tetragonal Cu1 S1 (P4$_2$/mmc), -1.5% uniaxial strain along [110] | PBE+D4 | volume: 17.8 Å³ per atom [experiment: unstrained Cu1 S1 (P63/mmc): volume = 16.96 Å³/atom (295 K, diffraction)]
cubic In2 Se4 Zn1 (Fd$\bar{3}$m) | SevenNet-l3i5 (machine-learned potential) | volume: 25.8 Å³ per atom [experiment: In2 Se4 Zn1 (I-4): volume = 26.60 Å³/atom (diffraction)]
tetragonal Cu3 Mn1 Sb2 (P4mm) | MACE-MPA-0 (machine-learned potential) | volume: 17.0 Å³ per atom
monoclinic H4 K1 N2 Na1 (Pm), at 4.5 GPa | DFT-PBE | volume: 10.3 Å³ per atom
rhombohedral Ca2 Mg1 O6 Zn3 (R3), -1% biaxial strain in the (0001) plane | rigid-ion Morse (force field) | volume: 13.5 Å³ per atom
HfZr4CN4 (R-3m), +2% biaxial strain in the (11-20) plane | MACE-MPA-0 (machine-learned potential) | volume: 12.6 Å³ per atom
CeVO4 (I41/amd) | DFT-PBE | volume: 14.7 Å³ per atom [experiment: volume = 14.83 Å³/atom (diffraction)]
LaHg2 (P6/mmm) | DFT-r2SCAN | volume: 26.6 Å³ per atom [experiment: volume = 25.83 Å³/atom (diffraction)]
cotunnite-type MgH$_2$ | DFT-PBEsol | volume: 8.1 Å³ per atom [experiment: MgH2 (P42/mnm): volume = 10.27 Å³/atom (diffraction)]
orthorhombic Au1 H1 O1 (Aem2), -0.8% biaxial strain in the (100) plane | PBE+D3(BJ) | volume: 12.5 Å³ per atom
SrC2N2Se2 (C2/c) | SevenNet-l3i5 (machine-learned potential) | volume: 22.5 Å³ per atom
orthorhombic C1 Si1 (Imm2) | DFT (LDA) | volume: 10.4 Å³ per atom [experiment: C1 Si1 (24-layer polytype, R3m): volume = 10.37 Å³/atom (diffraction)]